First-principles data

With DFT (LDA), we obtain for Mg3Pb3Cu4In4 [Cm, No. 8] (38% unlike-species pairs, Cm ordering) a D(E) averaged from about 0.4 eV below to about 0.4 eV above EF of 0.347 states/eV per atom.
With DFT-HSE06, we obtain for Sb5AlN3As3 [P3m1, No. 156] a D(E) averaged from about 0.4 eV below to about 0.4 eV above EF of 0.295 states/eV per atom.
Calculations on LuPdAl [Pnma] (+3% uniaxial strain along [001]) with HISS yield a D(E) averaged from about 0.4 eV below to about 0.4 eV above EF of 0.327 states/eV per atom, an E_strain of 3.717 meV atom⁻¹ and a σ (uniaxial, tension positive) of 2.154 GPa.
Calculations on Ga2Sn4BiAs [Aem2, No. 39] (biaxially strained by +2.4% in the (001) plane) with r2SCAN+SOC yield a D(E) averaged from about 0.4 eV below to about 0.4 eV above EF of 0.131 states/eV per atom.
Calculations on HfFe6Ge6 [P6/mmm, No. 191] (biaxially strained by -0.8% in the (10-10) plane) with AM05 yield a D(E) averaged from about 0.4 eV below to about 0.4 eV above EF of 1.009 states/eV per atom, a spin polarization near the Fermi level of -40.28 % and a max. atomic spin moment ms of 1.317 μB. When HfFe6Ge6 (P6/mmm) is measured, the ordered moment is 1.9 μB (for Fe, at a low temperature, by neutron diffraction, on a powder).
Calculations on ScZr2NbC4 [Cmmm, No. 65] with DFT-PBEsol yield a D(E) averaged from about 0.4 eV below to about 0.4 eV above EF of 0.168 states/eV per atom and an E − E(P2/m ordering) of -6.008 meV atom⁻¹.
Calculations on HfZrNb2O8 [Cm, No. 8] with DFT-r2SCAN yield a D(E) averaged from about 0.4 eV below to about 0.4 eV above EF of 0.130 states/eV per atom.
With DFT-PBEsol, we obtain for HfCr2N [Amm2, No. 38] a D(E) averaged from about 0.4 eV below to about 0.4 eV above EF of 1.003 states/eV per atom, a spin polarization near the Fermi level of -2.14 %, a max. atomic spin moment ms of 0.397 μB and an E − E(Cmmm ordering) of 199.5 meV atom⁻¹.
With r2SCAN+SOC, we obtain for YLu2Sc3Pd6 [Immm, No. 71] a D(E) averaged from about 0.4 eV below to about 0.4 eV above EF of 0.597 states/eV per atom.
Calculations on Nb11W [Immm] (at 20 GPa) with DFT-r2SCAN yield a D(E) averaged from about 0.4 eV below to about 0.4 eV above EF of 1.167 states/eV per atom.
With rMS-RPBEl, we obtain for Zr8In4Cd3Ga [I4/mmm, No. 139] (-0.5% uniaxial deformation along [001]) a D(E) averaged from about 0.4 eV below to about 0.4 eV above EF of 0.720 states/eV per atom.
Calculations on CuRuTi2 [P4/mmm] with DFT-r2SCAN yield a D(E) averaged from about 0.4 eV below to about 0.4 eV above EF of 0.816 states/eV per atom.
With DFT-HSE06, we obtain for Al2BN2Sb [P3m1] a D(E) averaged from about 0.4 eV below to about 0.4 eV above EF of 0.090 states/eV per atom.
With DFT-r2SCAN, we obtain for Sc2Co3Si [P63/mmc, No. 194] a D(E) averaged from about 0.4 eV below to about 0.4 eV above EF of 0.901 states/eV per atom, a GH of 87.11 GPa, an aggregate Young's modulus Y (VRH) of 222.9 GPa, a stiffness matrix element C11 of 311.1 GPa, a stiffness matrix element C12 of 85.20 GPa and a stiffness matrix element C13 of 108.1 GPa.
Calculations on TaNbW2Se6Te2 [P3m1, No. 156] with MS-PBEl yield a D(E) averaged from about 0.4 eV below to about 0.4 eV above EF of 0.514 states/eV per atom.
With rev-vdW-DF2, we obtain for W5TiN6 [P3m1] a D(E) averaged from about 0.4 eV below to about 0.4 eV above EF of 0.585 states/eV per atom.
Calculations on PtNi [R-3m, No. 166] (opposite spins on successive (0001) layers) with BEEF-vdW yield a D(E) averaged from about 0.4 eV below to about 0.4 eV above EF of 1.709 states/eV per atom and a max. atomic spin moment ms of 0.476 μB. In experiments on Ni0.5Pt0.5 (alloy, Fm-3m), the ordered moment is 0.28 μB (for Ni, magnetic diffuse neutron scattering).
With SOGGA, we obtain for Ti2Ta2CoAl7 [Imm2, No. 44] (-1.5% (001) biaxial strain, out-of-plane dimension fixed) a D(E) averaged from about 0.4 eV below to about 0.4 eV above EF of 0.577 states/eV per atom, a spin polarization near the Fermi level of -1.63 % and a max. atomic spin moment ms of 0.405 μB.
Calculations on Ti3Pd2Ni2P4 [Pm, No. 6] with DFT-PBEsol yield a D(E) averaged from about 0.4 eV below to about 0.4 eV above EF of 0.441 states/eV per atom.
With DFT-PBEsol, we obtain for Sn4Cd4SeSTe6 [P-1] a D(E) averaged from about 0.4 eV below to about 0.4 eV above EF of 0.201 states/eV per atom.
Calculations on BaV2O5 [C2/m, No. 12] with DFT-PBEsol yield a D(E) averaged from about 0.4 eV below to about 0.4 eV above EF of 0.543 states/eV per atom, a spin polarization near the Fermi level of 49.26 % and a max. atomic spin moment ms of 0.961 μB.
With rMS-RPBEl, we obtain for YB2 [P6/mmm, No. 191] (lattice fixed to that of NpB2) a D(E) averaged from about 0.4 eV below to about 0.4 eV above EF of 0.470 states/eV per atom.
With DFT-PBEsol, we obtain for MoGa2 [P6222, No. 180] (biaxially strained by -0.75% in the (0001) plane) a D(E) averaged from about 0.4 eV below to about 0.4 eV above EF of 0.457 states/eV per atom, an E_strain of 2.150 meV atom⁻¹ and an average in-plane stress (σxx + σyy)/2 (tensile > 0) of -2.532 GPa.
Calculations on Sr2Au10AlGa [P-4m2] (-3% uniaxial strain along [001], other dimensions held) with DFT-r2SCAN yield a D(E) averaged from about 0.4 eV below to about 0.4 eV above EF of 0.312 states/eV per atom and a σ (uniaxial, tension positive) of -6.514 GPa.